[PBE] ordered InAs₀.₅Sb₀.₅ (P-4m2): volume = 32.7 Å³/atom
[PBEsol] HfNbAlC (P6₃mc): volume = 15.2 Å³/atom
[SevenNet-l3i5 (machine-learned potential)] SnF₂ (Fm-3m): volume = 17.1 Å³/atom; vs experiment: SnF2 (P212121): volume = 18.11 Å³/atom (diffraction)
[MACE-MPA-0+D3(BJ) (machine-learned potential)] Cu₂InScO₄ (P2/m): volume = 13.4 Å³/atom
[RPBE+D3] ordered Ga₀.₅Al₀.₅P (P-4m2), -1.6% (100) biaxial strain: volume = 20.4 Å³/atom
[PBEsol] TlHClF (Ima2): volume = 20.3 Å³/atom
[PBE+D3(BJ)] WNb3S7Se (P3m1), at 6 GPa: volume = 17.1 Å³/atom
[vdW-DF-cx] TaMo₃S₇Te (Cm), -1.5% (100) biaxial strain: volume = 18.5 Å³/atom